Crystal	Symmetry	Case	Theory	Remark	Result	experiment
ordered Sn₀.₅Ge₀.₅Bi₂Te₄	C2/m	-	MACE-MPA-0 (machine-learned potential)	without LO-TO splitting	highest zone-center phonon 131 cm-1	-
PbZrO₂Se	P4/mmm	-	LDA	-	bulk modulus 120 GPa	-
zinc-blende SiGe	F-43m	-	RPBE	-	volume 22.3 Å³/atom	-
GaB₇N₈	Imm2	-	vdW-DF	doubtful: it includes the strain energy of another functional's geometry	formation energy -1.00 eV/atom	-
CaCu5-type LaCo₅	P6/mmm	+1% axial strain in the [11̄00] direction	PBEsol	-	density of states within about 0.2 eV of the Fermi level 1.578 states/eV per atom; spin polarisation near the Fermi level -79.36 %; largest spin moment on one atom 1.491 μB; energy relative to the unstrained cell 0.345 meV/atom; uniaxial stress, positive in tension 0.893 GPa	unstrained LaCo5 (P6/mmm): ordered moment 1.76 μB (for Co, 293 K, time-of-flight neutron powder diffraction)
ScInGa₂O₆	R3	R3 ordering, 75% unlike pairs	revPBE	-	calculated band gap 2.91 eV	-
PtIr₂CoSi₄	Pm	-	LDA	-	calculated band gap 0.00 eV	-
W₃TaSi₈	Immm	-	PBEsol	-	volume 13.6 Å³/atom	-